DFT results

formula, symmetry, case, theory, cell volume per atom [Å³/atom], experiment
SnGeSe4, C2/m, -0.75% biaxial strain parallel to (100), rVV10, 25, -
Sr6As3ICl2, C2/m, -, r2SCAN+SOC, 33, -
Al4P2AsSb, Amm2, -, r²SCAN, 23, -
GaCl2Br, C2/m, under 4.5 GPa, PBEsol+D3(BJ), 23, -
Ba4PBiO, I4mm, -, HSE, 35, -
NBrCl, P-1, +0.8% biaxial strain parallel to (100), r2SCAN+D3(BJ), 28, -
CdAgLaP2, P3m1, -, SCAN, 22, -
In2CdF4, I4/mmm, +2.4% biaxial strain in the (001) plane, rVV10, 18, -
Li2SiN2, I4/mmm, -, PET-OMat-S (machine-learned potential), 14, -
IrLiTl2Cl6, I4/m, -, PET-MAD-S 1.6 (machine-learned potential), 24, -
Li3VO4, P-43m, -, vdW-DF, 11, Li3VO4 (Pmn21): volume = 10.65 Å³/atom (diffraction)
Zn3Hg2Se4Te, R3m, +1% biaxial strain parallel to (0001), Stillinger-Weber (force field), 26, -
HgZn3SeTe3, R3m, -, r²SCAN, 29, -
AlBiPAs, Cc, -, MACE-MPA-0 (machine-learned potential), 26, -
WK2OCl5, I4mm, -, GGA-PBEsol, 25, -
Sn2HgZnAs4, I-4, -, GGA-PBEsol, 27, -
Li3FrS2, P-3m1, +1% biaxial strain parallel to (10-10), r2SCAN+D4+SOC, 33, -
Sn2Ge5Si, P3m1, -, DFT-LDA, 24, -
Cu2ZnGeTe4, I-4, -2% uniaxial strain along [100], r²SCAN, 27, -
Ga2CoFe, C2/m, -, GGA-PBEsol, 11, -
CGe2Pb4Si, I-42m, -, r²SCAN, 28, -
In2AlGa2As5, R3m, -, HSE, 25, -
BiAlSe, P21/m, uniaxial strain ε = -2.4% along [010], r2SCAN+D3(BJ), 30, -
NiMo, Pmma, -, HSE, 13, -